crystal, space group, system, functional, remark, result, experiment
Ba2HoCu2CoO7, Pmc21, -, r2SCAN+U, -, energy of formation -2.23 eV per atom, -
Nb₂MoO₆, P4₂/mnm, "(110) slab, against: Si", r2SCAN+rVV10, -, semilocal ionisation energy 4.76 eV; semilocal electron affinity 4.64 eV, -
AgCuCdSiS₄, Pc, -, DFT (r2SCAN), -, bulk modulus 70 GPa, -
Ti₁₅RuS₃₂, R-3m, -, r2SCANh, -, density 3.29 g/cm³; energy above competing phases 53 meV/atom, -
LiGaO₂, Pna2₁, -, hybrid DFT (HSE06), -, computed least direct gap 5.09 eV; density 4.18 g/cm³; energy above competing phases -100 meV/atom, "band gap = 5.6 eV (powder, optical band gap), density = 4.187 g/cm³ (orthorhombic, point group mm2, single crystal)"
Bi₂Ir₂O₇ pyrochlore, -, (331) slab, r2SCAN+rVV10, -, surface energy 1.42 J/m², -
CdCN₂, R-3m, (01-12) slab, band alignment in G0W0 (on r2SCAN's bands), -, ionisation energy by G0W0 at the most stable face 6.36 eV; electron affinity by G0W0 2.14 eV, -
CrIr₇N₁₆, P1, -, DFT (r2SCAN), -, largest atomic moment 2.15 μB; magnetisation 0.00 T; size of the spin polarisation at Fermi level 0.00 %; lead of parallel spins over the best other order -18.6 meV per magnetic atom, -
ZnZr32Te31, Cm, -, DFT (r2SCAN), -, energy of formation -0.97 eV per atom, -
Cu₂₁Ag₁₉, P1, (001) slab, DFT (r2SCAN), "on the CuAg side of (001), next to Ag and Cu", energy of H2O's fragments side by side in r2SCAN 0.01 eV, -
Mg2ZnSe2S, Cmc21, (310) surface, DFT (r2SCAN), -, surface energy 0.50 J/m², -
ZrTa₃B₄, Pmm2, -, DFT (r2SCAN), -, net moment 0.00 μB per atom, -
Ti₂GaSi₃, Amm2, -, DFT (r2SCAN), -, shear modulus 108 GPa; Young's modulus 256 GPa, -
Pd4B, C2/c, (110) surface, RPBE, -, surface energy 1.18 J/m², -
SrBiSbO₆, P312, -, DFT (r2SCAN), -, density 6.21 g/cm³; energy above competing phases 15 meV/atom; cohesive energy 4.41 eV/atom, -
CsSbCl₄, C2/m, -, vdW-DF3-opt2, -, density 3.65 g/cm³; energy above competing phases 9 meV/atom, -
CrZrSbO₆, P4₂nm, -, r2SCAN+U, -, net moment 0.00 μB per atom, -
GaAl₇Te₁₆O₄₄, P1, -, r2SCANh, -, net moment 0.00 μB per atom, -
calcite-type FeBO₃, -, -, DFT (r2SCAN), -, free energy of adsorbed OH 1.55 eV; overpotential of oxygen evolution 0.53 V; free energy of the step from OH to O 1.76 eV; distance from 1.6 eV of the free energy of the step from OH to O 0.16 eV, -
Hf₃MoZn₂, Cmmm, -, DFT (r2SCAN), -, elongation of the equilibrium shape 1.03; flatness of the equilibrium shape 1.1; mean surface energy of the equilibrium shape 2.034 J/m²; formation energy of a 5 nm particle 0.069 eV per atom; sphericity of the equilibrium shape 0.95, -
cubic GaP, -, -, QSGW, -, computed band gap 2.63 eV, "band gap = 2.26 eV (zinc blende, indirect)"
Sr₅Al₁₀Si₁₄O₄₈, P1, (010) slab, DFT (r2SCAN), perhaps lowered by a distortion, surface energy 1.45 J/m², -
LaPt2Ge2, P21/c, (001) surface, DFT (r2SCAN), -, work function 4.12 eV, -
AgAl₂, I4/mcm, -, RPBE, -, adsorption energy of O by RPBE -1.332 eV, -